Simulation summary

| crystal | symmetry | system | functional | remark | V/N [Å³ per atom] | experiment |
|---|---|---|---|---|---|---|
| triclinic AuAlBrI3 | P1, No. 1 | - | r²SCAN+D3(BJ) | doubtful: this method may have relaxed the cell to another structure than the given one | 38 | - |
| BiIn2FeO6 | R3 | - | r²SCANh | not the ground state | 13 | - |
| cubic MgLa3O | Pm-3m, No. 221 | at 1 GPa | PBEsol | - | 25 | - |
| Pb2FeNbO6 | Fm-3m | +0.8% uniaxial strain along [110] | PET-OMat-S (machine-learned potential) | not the ground state | 13 | - |
| tetragonal Ti5Pt3 | P-4m2, No. 115 | - | PET-MAD-S 1.6 (machine-learned potential) | - | 16 | - |
| rhombohedral LiScSeTe | R3m, No. 160 | - | revM06 | - | 29 | - |
| tetragonal LiCa2RuO6 | I4/m, No. 87 | +1.6% uniaxial strain along [110] | HSE06 | doubtful: the cells may differ in a second way, such as a distortion that only some of them made, so their differences needn't come from the stated change | 11 | - |
| tetragonal Ca2LiGa3Al4 | P-4m2, No. 115 | - | PBEsol | - | 20 | - |
| orthorhombic RhCo3Ni2 | Amm2, No. 38 | - | SevenNet-0 (machine-learned potential) | - | 11 | - |
| Li2TcF6 | P-3m1 | - | WC | - | 17 | - |
| trigonal Cd3ZnS3Te | P3m1, No. 156 | at 4 GPa | Stillinger-Weber (force field) | - | 24 | - |
| trigonal InGa5AsSb5 | P3m1, No. 156 | +2.4% uniaxial strain along [0001] | r2SCAN | - | 29 | - |
| monoclinic Pb3SnSe4 | C2/m, No. 12 | at 3 GPa | PBEsol | - | 27 | - |
| tetragonal GeSe2 | P41212, No. 92 | - | r²SCAN+rVV10 | - | 27 | - |
| double perovskite Ba2MgWO6 | - | - | PBEsol | - | 13 | volume 13.32 Å³/atom (diffraction) |
| beta-Ta2N | - | +2.4% uniaxial strain along [1-100] | optPBE-vdW | - | 14 | - |
| orthorhombic ordered Mg0.2Zn0.8O | Immm, No. 71 | -1% biaxial strain in the (001) plane | r2SCAN | - | 10 | - |
| triclinic C52H46O4 | P-1, No. 2 | - | LDA | - | 8 | volume 9.51 Å³/atom (100 K, diffraction) |
| cubic TiCrIrZn | F-43m, No. 216 | -1% uniaxial strain along [001] | PBEsol | - | 14 | - |
| MgZnO2 | Pm | - | LDA | doubtful: the cell isn't fully relaxed | 12 | - |
| orthorhombic CsO2Cl | Cmcm, No. 63 | +1.5% biaxial strain in the (100) plane | PBEsol | - | 23 | - |
| monoclinic Cd5Al2 | C2/c, No. 15 | - | PBEsol | - | 20 | - |
| TiPt2S2Se4 | P-3m1 | -1% biaxial strain in the (0001) plane | rev-vdW-DF2 | - | 20 | - |
| SrZrSO6 | P312 | - | PET-OMat-S (machine-learned potential) | - | 13 | - |
| Ba4RhP | C2/m | -1.6% biaxial strain in the (001) plane | PBEsol | - | 44 | - |
| orthorhombic PbMgSe2 | Pmmn, No. 59 | - | rev-vdW-DF2 | - | 29 | - |
| orthorhombic Ag2PdO2 | Immm, No. 71 | -2% biaxial strain in the (010) plane | PBEsol | - | 13 | unstrained Ag2PdO2 (Immm): volume 13.56 Å³/atom (diffraction) |
| Ga7N2P5 | I-4m2 | +1.5% uniaxial strain along [001] | PET-OMat-S (machine-learned potential) | - | 18 | - |
| orthorhombic Nb2MoO8 | Cmm2, No. 35 | - | SCAN | - | 14 | - |
| monoclinic Bi2ScS4Cl | C2/m, No. 12 | - | vdW-DF3-opt1 | - | 22 | - |
| tetragonal FePd7 | I4/mmm, No. 139 | - | HSEsol | - | 14 | - |
| SnPb6Si | Amm2 | - | r2SCAN | - | 30 | - |